Formula  Space group  System  Method  Remark  Result  experiment
Rh  -  -  PET-OMAD-S (machine-learned potential)  -  Hill shear modulus 177.8 GPa; modulus of elasticity (Hill average) 438.9 GPa; stiffness matrix element C11 472.7 GPa; stiffness matrix element C12 176.0 GPa; stiffness matrix element C44 200.7 GPa; highest zone-center phonon frequency of the computed cell 225.4 cm-1  shear modulus 154.2 GPa, Young's modulus 379 GPa (fcc, 293 K), C11 412.6 GPa (single crystal, 300 K), C12 193.5 GPa (single crystal, 300 K), C44 184 GPa (fcc, 300 K)
ordered Si0.5Ge0.25Sn0.25  Pmm2, no. 25  under biaxial strain of +2.25% in the (001) plane, other dimensions fixed  PET-OMAD-S (machine-learned potential)  without LO-TO splitting  highest-frequency Γ mode without LO–TO splitting 418 cm-1  -
3C-SiC  F-43m  -2% uniaxial strain along [110]  PBE  -  effective mass of electrons 0.29 mₑ  unstrained SiC (zincblende, F-43m): electron mass 0.31 m_e
B3 BeSe  -  at a pressure of 4 GPa  LDA  without LO-TO splitting  highest-frequency Γ mode without LO–TO splitting 552 cm-1  BeSe (F-43m): highest zone-centre phonon 501 cm⁻¹ (film, Raman scattering)